Computed values

As measured, Ba2YbSbO6 (Fm-3m) has a volume of 14.65 Å³/atom (diffraction). When Ba2YbSbO6 (No. 225) is calculated with r²SCAN, the average volume per atom is 15 Å3/atom. We ran r2SCAN+rVV10 on MgAu2GeSe4 (No. 82) and found that its average volume per atom is 25 Å3/atom.